First-principles data

With PET-OMAD-S (machine-learned potential), we obtain for Mo2 Si4 Ta1 Ti1 in Pmm2, no. 25 a lowest Γ-point phonon frequency excluding acoustic modes (imaginary reported as negative) of 88.05 cm⁻¹. Calculations on Cl3 Na2 Tl1 in Immm, no. 71 with r2SCAN+SOC yield an E_f of -1.72 eV/atom. Calculations on Sr3ZrAl2O9 in P-3m1 with hybrid DFT (HSE06) yield a near-Fermi-level density of states (DOS, window half-width ≈ 0.4 eV) of 0.392 states/eV per atom. In the lab, ZnO (P63mc) shows a volume of 11.90 Å³/atom (298 K, diffraction). With rev-vdW-DF2, we obtain for rock-salt ZnO an average volume per atom of 10.0 Å3/atom. With SevenNet-0 (machine-learned potential), we obtain for CuInAl3GaSe8 in R3m an incompressibility of 70 GPa. Calculations on Ba2N2H in C2/c (+1% biaxial strain in the (001) plane) with DFT (r2SCAN) yield a longest N–neighbour distance in the first coordination sphere of 1.280 Å and a strain component in the direction normal to (001) of -0.802 %. In experiments on unstrained BaAl2O4 (P63), the refractive index is 1.683 (at 589 nm). With DFT (r2SCAN), we obtain for BaAl2O4 in Ama2 (+2% biaxial strain in the (001) plane) a lowest Γ-point phonon frequency excluding acoustic modes (imaginary reported as negative) of 39.51 cm⁻¹, a mean high-frequency relative permittivity of 2.859 and a directionally averaged long-wavelength refractive index of 1.691. Calculations on Cd2 Ge1 Se4 in I4̄, no. 82 with DFT-PBEsol yield a reciprocal of the direction-averaged inverse hole effective mass of 0.230 mₑ. With vdW-DF2, we obtain for Zr2CuH2 in I4/mmm (on the lattice of Zr2PdH2) a near-Fermi-level density of states (DOS, window half-width ≈ 0.2 eV) of 0.784 states/eV per atom. With DFT (r2SCAN), we obtain for Al2 Ge1 S1 in I4̄2d, no. 122 a conduction-band effective mass of 0.32 mₑ. Calculations on S2 Se4 Ti2 Zr1 in C2/m, no. 12 with DFT (LDA) yield a near-Fermi-level density of states (DOS, window half-width ≈ 0.2 eV) of 0.211 states/eV per atom. Calculations on Al1 S4 W1 in Cmmm, no. 65 with DFT (r2SCAN) yield a lattice parameter a of 7.914 Å, a cell parameter along the b axis of 8.427 Å, a c of 3.426 Å, a mass per unit volume of 4.928 g/cm3, a mean nearest-neighbour distance of 2.352 Å and an average distance from S to its 3 nearest neighbors of 2.393 Å.